Computed values

As measured, TiSrO3 (Pm-3m) has an electron mass of 1.5 mₑ (a cyclotron mass, at a low temperature, by quantum oscillations, on electron-doped single crystals). TiSrO3 (space group Pm-3m) (at the lattice parameters of SrHfO3) was studied in DFT-r2SCAN (remark: doubtful), where its average electron effective mass equals 0.68 mₑ.
SnPbBa2O6 (space group P4/mmm) ((001) in-plane biaxial strain of +3%, no out-of-plane cell relaxation) was studied in DFT-PBE, where its mean nearest-neighbour distance equals 2.323 Å, its shortest Sn–neighbor distance in the first coordination shell equals 2.053 Å and its maximum first-shell Sn–neighbour separation r_max equals 2.201 Å.